DFT results

HfTi5O12 (Cmmm) / HSE / mean atomic volume: 10.7 Å3/atom
ordered Ba0.5Sr0.5O (R-3m) / r²SCAN / mean atomic volume: 19.2 Å3/atom
AgBiO2 (P21/m) / r²SCAN / mean atomic volume: 17.9 Å3/atom
CaGaTiN3 (Cc) / HSE / mean atomic volume: 13.4 Å3/atom
Po2Te (C2) / r²SCAN / mean atomic volume: 37.6 Å3/atom
Ag4AsTe4I (I-4), ISPIN = 1 / r²SCAN / mean atomic volume: 31.7 Å3/atom
BiGeC2NH8S4 (P21) / r²SCAN+rVV10 / mean atomic volume: 13.7 Å3/atom
YOF (C2/c) / r²SCAN / mean atomic volume: 13.5 Å3/atom [experimental value: YOF (R-3m): volume = 13.10 Å³/atom (diffraction)]